Simulation summary

When Ta2RuCu (space group #65) is calculated with HSE06, the computed energy band gap is 0.0 eV. When TaRe (space group #221) (with the lattice vectors of TaMn) is calculated with r2SCAN, the nearest-neighbor distance averaged over all atoms is 2.640 Å and the average nearest-neighbor distance at the 8-coordinate Re site is 2.640 Å. We ran PBEsol on W2RuCuAl8 (space group #149) (remark: without LO-TO splitting) and found that its highest Γ-point phonon frequency is 374 cm⁻¹. We ran PBEsol on Ti4WPd3 (space group P4/mmm) and found that its cell volume per atom is 15 Å^3/atom. When Ca2BiSb2 (space group #71) (under biaxial strain of +1.2% in the (100) plane) is calculated with HSE06, the computed energy band gap is 0.0 eV. We ran PET-OMAD-S (machine-learned potential) on CdSc4P4S (space group #160) and found that its lowest zone-center optical phonon frequency (negative if imaginary) is 22.22 cm⁻¹. We ran r2SCAN on Al3PAsSb (space group P3m1) and found that its density is 3.540 g/cm^3, its nearest-neighbor distance averaged over all atoms is 2.461 Å, its a-axis length is 4.082 Å, its c lattice constant is 20.06 Å and its average nearest-neighbor distance at the 4-coordinate Al site is 2.505 Å. We ran MACE-MPA-0+D3(BJ) (machine-learned potential) on KSbO2 (space group #15) (remark: doubtful: it relaxed to a cell whose proportions differ from the given one's by over 8%) and found that its cell volume per atom is 18 Å^3/atom. We ran vdW-DF-cx on TaPtSe3Te (space group Cm) (-3.6% biaxial strain in the (100) plane) and found that its strain-induced change in total energy is 25.44 meV per atom and its average in-plane stress (tensile positive) is -4.913 GPa. We ran r2SCAN on Ca3SeC3 (space group Cmmm) (+1.5% uniaxial strain along [010]) (remark: without LO-TO splitting) and found that its highest Γ-point phonon frequency is 1658 cm⁻¹. When Zr2Ti2PbAs (space group #107) is calculated with MACE-MPA-0 (machine-learned potential), the bulk modulus K is 124 GPa. When CdTl4P4S (space group R3m) (at 1 GPa) is calculated with r2SCAN, the lowest zone-center optical phonon frequency (negative if imaginary) is 24.91 cm⁻¹. When CdZn4SSe4 (space group R3m) is calculated with LDA (remark: doubtful: it includes the strain energy of another functional's geometry), the formation energy per atom is -0.6 eV per atom. When Zr3SSe5 (space group #156) (at 2 GPa) is calculated with rVV10, the lowest zone-center optical phonon frequency (negative if imaginary) is 27.84 cm⁻¹. We ran OFR2 on HfRuCoSi (space group #216) and found that its net spin moment is 0.2 μB/atom. When niobium nitride (NbN) (space group #160) is calculated with r2SCAN, the DOS near EF (about ±0.2 eV) is 0.409 states/eV per atom, the average electron speed at the Fermi level is 3.471 10⁵ m/s, the direction-averaged Drude plasma frequency is 3.785 eV, the ωp (basal plane) is 4.334 eV, the c-axis Drude plasma frequency is 2.329 eV and the direction-averaged ρλ is 15.83 10⁻¹⁶ Ω m². In experiments on NbN (Fm-3m), the plasma energy is 8.89 eV (film, Drude-Lorentz fit to a published dielectric function), the plasma energy is 10.6 eV (film, ellipsometry) and the plasma energy is 9.15 eV (film, Drude-Lorentz fit to a published dielectric function).